DFT results

Experiment gives unstrained InAs (F-43m) a volume of 27.79 Å³/atom (diffraction).
Task: estimate the CHGNet 0.3.0 (machine-learned potential) result for zinc-blende InAs (F$\bar{4}$3m, no. 216) (+1.2% (111) biaxial strain).
Answer: cell volume per atom 29.9 Å³/atom

Experiment gives MgGeO3 (C2/c) at ambient pressure a volume of 10.88 Å³/atom (293 K, diffraction).
Task: estimate the PBE result for clinopyroxene MgGeO$_{3}$ (C2/c, no. 15) (under an applied pressure of 1.5 GPa).
Answer: cell volume per atom 11.2 Å³/atom

Q: What does MACE-MPA-0 (machine-learned potential) give for Cu2InAlO4 (P-3m1)?
A: The cell volume per atom is 12.3 Å³/atom.

Task: estimate the PBEsol result for hexagonal NbMoCu$_{6}$ (P$\bar{6}$m2, no. 187) (under an applied pressure of 2 GPa).
Answer: cell volume per atom 12.7 Å³/atom

Q: What does PBEsol give for monoclinic PtPd$_{2}$Cd (C2/m, no. 12)?
A: The cell volume per atom is 15.6 Å³/atom.

Q: What does PET-MAD-S 1.6 (machine-learned potential) give for rhombohedral AlBNSb (R3m, no. 160)?
A: The cell volume per atom is 15.1 Å³/atom.

Q: What does PBE give for tetragonal CoFe$_{3}$ (P4/mmm, no. 123)?
A: The cell volume per atom is 11.5 Å³/atom.

Task: estimate the LDA result for monoclinic BiP$_{6}$ (C2/m, no. 12).
Answer: cell volume per atom 18.2 Å³/atom